First-principles data

We ran LDA on Cs4OBrI (space group I4mm, no. 107) (remark: doubtful: it includes the strain energy of another functional's geometry) and found that its formation energy is -1.6 eV per atom.
We ran r²SCAN on CdHgSTe (space group R3m, no. 160) ((10-10)-plane biaxial strain: -3.6%) and found that its strain normal to the (10-10) plane is 4.032 %.
When NbSnS2Se2 (space group P-6m2, no. 187) (pressurized to 2 GPa) is calculated with r2SCAN+D3(BJ) (remark: without LO-TO splitting), the highest zone-center phonon frequency is 375 cm⁻¹.
When Mg4Mn4Si3Ge (space group I4mm, no. 107) is calculated with SCAN (remark: not the ground state), the net magnetic moment is 0.8 μB per atom.
When SrZrP2O8 (space group P-3) is calculated with SevenNet-l3i5 (machine-learned potential), the shear modulus (Hill average) is 31.87 GPa, the Young's modulus (Hill average) is 82.73 GPa, the Poisson's ratio (Hill average) is 0.298, the longitudinal speed of sound in a polycrystal is 5.639 km/s, the transverse speed of sound in a polycrystal is 3.025 km/s and the elastic Debye temperature is 411.0 K.
When CaMgAsI (space group R-3m, no. 166) is calculated with r2SCAN+D3(BJ) (remark: without LO-TO splitting), the highest zone-center phonon frequency is 298 cm⁻¹.
We ran PBEsol on rhombohedral LaNiO3 and found that its lattice constant a is 5.412 Å, its lattice constant c is 12.94 Å, its density is 7.457 g/cm³ and its mean distance to the nearest neighbour is 2.021 Å. In the lab, LaNiO3 (R-3c) shows a = 5.456, c = 13.143 Å (298 K, X-ray powder diffraction) and a density of 7.219 g/cm³ (rhombohedral).
When ZrWV4 (space group F-43m, no. 216) is calculated with PBEsol, the bulk modulus is 198 GPa.
We ran PET-OMAD-S (machine-learned potential) on MgCd5S2Te4 (space group P3m1, no. 156) and found that its bulk modulus is 43 GPa.
We ran HSE06 on Sc6RhP2 (space group P-62m, no. 189) and found that its formation energy is -1.0 eV per atom.
When Au2Al (space group Cmmm, no. 65) is calculated with PET-MAD-S 1.6 (machine-learned potential), the formation energy is -0.2 eV per atom. Experimentally, Au2Al (γ) has a formation enthalpy of -104.7 kJ/mol.
We ran r2SCAN+D3(BJ)-ATM on BaSrTa2N2O4 (space group I4mm) and found that its mean electron effective mass is 0.51 electron masses.
When HfTaN (space group Pmn21) is calculated with MACE-MPA-0 (machine-learned potential), the volume is 14 Å³ per atom.
When MoAu (space group Pmmn) (on the lattice of TaAu) is calculated with r²SCAN (remark: doubtful), the mean Fermi velocity is 3.722 10⁵ m/s.
When Sc3NiGa3Ge2 (space group P-62m) is calculated with r²SCAN, the formation energy is -0.7 eV per atom.
When Mn2N (space group P6_3/mmc, no. 194) ((0001)-plane biaxial strain: +3.6%) is calculated with HSE12s, the volume is 9 Å³ per atom.
When MnCo2Ge (space group Fm-3m, no. 225) (pressurized to 2.5 GPa) is calculated with r²SCAN, the lowest optical phonon at the zone centre (negative if imaginary) is 228.0 cm⁻¹.
When Sc6Sn2N (space group Fm-3m, no. 225) is calculated with PBEsol, the volume is 19 Å³ per atom.
We ran rVV10 on PbClI (space group P-1) (remark: doubtful: it relaxed to a cell whose proportions differ from the given one's by over 8%) and found that its volume is 36 Å³ per atom.
We ran r²SCAN on PtNi (space group R-3m, no. 166) and found that its density is 15.74 g/cm³, its mean distance to the nearest neighbour is 2.629 Å, its lattice constant a is 2.703 Å, its lattice constant c is 12.70 Å and its mean distance from the Ni site to its 12 nearest neighbours is 2.666 Å.
When TiNi2P2 (space group I4/mmm, no. 139) (cell parameters taken from ScNi2P2) is calculated with SCAN, the density of states within about 0.2 eV of the Fermi level is 0.413 states/eV per atom.
When HfVSe2Te2 (space group P2/m) (on the lattice of HfZrSe2Te2) is calculated with LAK, the density of states within about 0.2 eV of the Fermi level is 0.339 states/eV per atom, the spin polarisation near the Fermi level is 46.71 % and the largest spin moment on one atom is 1.725 μB.
When zinc-blende BeS is calculated with r²SCAN, the Poisson's ratio (Hill average) is 0.213, the longitudinal speed of sound in a polycrystal is 8.964 km/s, the transverse speed of sound in a polycrystal is 5.413 km/s and the elastic Debye temperature is 731.3 K.
We ran DD-RSH-CAM on NaCa2SbO (space group P4/mmm) and found that its calculated band gap is 1.4 eV.